First-principles data

In the lab, IrY (Pm-3m) shows a volume of 19.65 Å³/atom (diffraction). r2SCAN meta-GGA gives CsCl-type IrY a volume of 19.9 Å³ per atom.
a symmetry test for polarity (on r²SCAN+rVV10's structure) predicts that 2H-NbLiSe2 (space group P63/mmc) has an ideal switching field of 0.0 MV/cm.